First-principles data

Task: estimate the PBE+D3(BJ) result for As1 Sb3 Se2 Te4 (space group R3m).
Answer: volume 28.5 Å³/atom

Q: What does PBE give for Ir2 Ni1 Pt1 Si4 (space group Pm)?
A: The volume is 14.3 Å³/atom.

Q: What does PBE give for ordered In$_{0.5}$Ga$_{0.5}$P$_{0.5}$Sb$_{0.5}$ (space group P3m1) (biaxially strained by -1.2% in the (0001) plane)?
A: The volume is 27.6 Å³/atom.

Task: estimate the Stillinger-Weber (force field) result for ordered Cd$_{0.5}$Hg$_{0.25}$Zn$_{0.25}$Te (space group P3m1) (P3m1 ordering, 40% unlike pairs).
Answer: volume 32.4 Å³/atom

Q: What does r2SCAN+SOC give for MoSiC2 (space group P3m1)?
A: The volume is 11.6 Å³/atom.

Task: estimate the LDA result for Ag1 Br1 In1 P1 (space group I2$_{1}$2$_{1}$2$_{1}$) (under 4 GPa pressure).
Answer: volume 24.6 Å³/atom

Q: What does Tersoff (force field) give for SiO2 (space group Cc) (-1.5% uniaxial strain along [100])?
A: The volume is 15.7 Å³/atom.
Measurements on unstrained SiO2 (Cc) find a volume of 14.74 Å³/atom (diffraction).

Q: What does LDA give for Sb2 Se2 Sn1 Te2 (space group R3m) (+2% uniaxial deformation along [1-100])?
A: The volume is 28.4 Å³/atom.

Q: What does PBE give for ordered Si$_{0.5}$Ge$_{0.5}$ (space group P3m1)?
A: The volume is 21.9 Å³/atom.

Q: What does r2SCAN give for H3 O9 P3 Sc2 (space group P6$_{3}$/m) (biaxially strained by -0.75% in the (0001) plane)?
A: The volume is 13.6 Å³/atom.
As measured, unstrained H3 O9 P3 Sc2 (P63/m) has a volume of 13.52 Å³/atom (293 K, diffraction).

Q: What does PW91 give for B2 FeCo (space group Pm-3m)?
A: The volume is 11.6 Å³/atom.
When FeCo (Pm-3m) is measured, the volume is 11.66 Å³/atom (diffraction).

Q: What does LDA give for MoNi (space group P4/mmm)?
A: The volume is 12.4 Å³/atom.

Task: estimate the PET-MAD-S 1.6 (machine-learned potential) result for Ga3Al2P2Sb3 (space group Imm2).
Answer: volume 25.3 Å³/atom

Task: estimate the PBE+D3(BJ) result for Br3 Sb7 (space group C2/m).
Answer: volume 30.0 Å³/atom

Task: estimate the r2SCAN result for pyrophanite (manganese(II) titanate) (space group R-3).
Answer: volume 10.8 Å³/atom
In experiments on MnTiO3 (R-3), the volume is 10.89 Å³/atom (diffraction).

Q: What does PBE give for Cd1 Cl1 I2 Mg2 P1 (space group P4/mmm) (-2% uniaxial deformation along [001])?
A: The volume is 26.6 Å³/atom.

Task: estimate the PBEsol result for Ba1 Fe1 O5 Y2 (space group Immm).
Answer: volume 13.4 Å³/atom

Task: estimate the PET-OMat-S (machine-learned potential) result for Al2 Ti1 (space group Fm-3m).
Answer: volume 19.9 Å³/atom
In the lab, Al2 Ti1 (Cmmm) shows a volume of 16.09 Å³/atom (diffraction).

Q: What does MACE-MPA-0+D3(BJ) (machine-learned potential) give for Hf2 S8 Sn1 Zr1 (space group P2/m) (biaxially strained by +2.4% in the (001) plane)?
A: The volume is 22.7 Å³/atom.

Task: estimate the PBEsol result for ZrNF (zirconium nitride fluoride) (space group F-43m) (-0.5% uniaxial deformation along [001]).
Answer: volume 11.4 Å³/atom

Q: What does PET-MAD-S 1.6 (machine-learned potential) give for BaSrHfZrO6 (space group R-3m) (-1% uniaxial strain along [1-100])?
A: The volume is 14.3 Å³/atom.

Task: estimate the PET-OMAD-S+D3(BJ) (machine-learned potential) result for cubic strontium hafnate.
Answer: volume 13.5 Å³/atom

Q: What does PBEsol give for La1 Mg2 (space group P6$_{3}$/mmc)?
A: The volume is 26.6 Å³/atom.
As measured, La1 Mg2 (Fd-3m) has a volume of 28.27 Å³/atom (diffraction).

Task: estimate the PBE result for Al6 Cu3 Mn2 Re1 (space group C2/m) (+3% uniaxial deformation along [001]).
Answer: volume 13.7 Å³/atom